Calculated properties

crystal	symmetry	case	theory	result	lab value
NaAlH4	C2	-	GGA-PBE	mean atomic volume 13.7 Å³/atom	NaAlH4 (I41/a): volume 11.92 Å³/atom (diffraction)
bismuth orthoborate	R3, #146	-	r2SCAN+rVV10	calculated density 6.82 g/cc; cohesive energy 5.43 eV atom⁻¹	-
CsVOF3	P4mm	kelvin: 600	PBEsol+DMFT on the frontier bands at 600 K, paramagnetic	paramagnetic DMFT energy gap in a low-energy model of the frontier bands 6.1 eV; long-time local moment mz (frontier-band DMFT, PM phase) 1 μB; instantaneous local moment √⟨m_z²⟩ from DMFT for the frontier bands 1 μB	-
NiYCsF6	F-43m, #216	-	r2SCAN+U	calculated density 4.30 g/cc; ΔE vs. competing phases 100 meV/atom	-
Cd2Pt2U	I4/mmm, #139	-	r2SCAN meta-GGA	calculated density 14.38 g/cc; ΔE vs. competing phases 78 meV/atom; cohesive energy 4.31 eV atom⁻¹; DOS at EF 0.72 per eV per atom	-
BeLu2O4	Pnma, #62	-	r2SCAN meta-GGA	calculated density 8.14 g/cc; ΔE vs. competing phases 42 meV/atom; cohesive energy 6.97 eV atom⁻¹	-
Hg2Ti5C3	R-3m, #166	-	r2SCAN meta-GGA	formation energy per atom -0.76 eV atom⁻¹	-
Cu2YBS4	Ama2, #40	-	GGA-PBE	calculated density 4.32 g/cc; ΔE vs. competing phases 32 meV/atom; cohesive energy 4.56 eV atom⁻¹	-
BeCsF3	Pnma, #62	-	r2SCAN0	theoretical Eg (direct) 10.23 eV; calculated density 3.65 g/cc; ΔE vs. competing phases -3 meV/atom	-
pentlandite nonacobalt octasulfide	-	no spin	r2SCAN+rVV10	formation energy per atom -0.45 eV atom⁻¹	Co9S8 (Fm-3m): formation enthalpy -192 kcal/mol, or -0.49 eV/atom (298 K)
Ti3O4	Fd-3m, #227	-	r2SCAN meta-GGA	formation energy per atom -2.92 eV atom⁻¹	-
AgKPO4	Pccm, #49	-	r2SCAN meta-GGA	calculated density 3.30 g/cc; ΔE vs. competing phases 35 meV/atom; cohesive energy 4.42 eV atom⁻¹	-